Calculated properties

fergusonite yttrium tantalate (No. 15) | PET-OMat-S (machine-learned potential) | average volume per atom 13 Å³/atom [experiment: YTaO4 (P2/c): volume = 12.25 Å³/atom (diffraction)]
EuZnSbF (No. 129) | DFT-PBEsol | average volume per atom 20 Å³/atom
Nb2Te3 (No. 11) | DFT-r2SCAN | average volume per atom 25 Å³/atom
HfZrTaTe4Se2 (Cm) | r²SCAN+rVV10 | average volume per atom 28 Å³/atom
Fe6Ga2B (No. 189) | DFT-HSE06 (remark: doubtful) | average volume per atom 12 Å³/atom
WInO4 (P21/c) | DFT-r2SCAN | average volume per atom 12 Å³/atom
Pt6Ni5Si (Cmmm) | r²SCAN+rVV10 | average volume per atom 13 Å³/atom
SrCaZnAs2 (No. 36) | DFT-PBEsol | average volume per atom 24 Å³/atom
Ba2CuNi3P8 (No. 115) | SOGGA | average volume per atom 17 Å³/atom
Ti2CoAu (No. 11) | DFT-r2SCAN | average volume per atom 15 Å³/atom
Al5GaTe6 (No. 8) | HSE06+D3(BJ) | average volume per atom 29 Å³/atom
Si5Ge3O16 (No. 1) | rigid-ion Morse (force field) | average volume per atom 12 Å³/atom
TiAuCu2 (No. 225) | DFT-PBEsol | average volume per atom 14 Å³/atom
Rb2TiSb2 (No. 72) | PET-OMat-S (machine-learned potential) | average volume per atom 42 Å³/atom
CaAgCu4 (No. 119) | DFT-r2SCAN | average volume per atom 15 Å³/atom
MgLa2FeS6 (R-3) | DFT-PBEsol | average volume per atom 20 Å³/atom
InGaSeTe (No. 186) | rVV10 | average volume per atom 31 Å³/atom
Ga2Al2BAs5 (R3m) | r²SCAN+rVV10 | average volume per atom 21 Å³/atom
SrSbAsO6 (No. 149) | DFT-HSE06 | average volume per atom 13 Å³/atom
TiTaCo6 (No. 25) | PET-OMat-S (machine-learned potential) | average volume per atom 12 Å³/atom
CsAgBr2 (No. 129) | PET-MAD-S 1.6 (machine-learned potential) | average volume per atom 36 Å³/atom [experiment: CsAgBr2 (Cmcm): volume = 33.86 Å³/atom (diffraction)]
KSrCaBiO5 (Imm2) | DFT-r2SCAN | average volume per atom 16 Å³/atom
Cs2CdF4 (No. 139) | DFT-PBEsol | average volume per atom 21 Å³/atom
Ta12FeOsRu2 (Cm) | MACE-MPA-0 (machine-learned potential) | average volume per atom 17 Å³/atom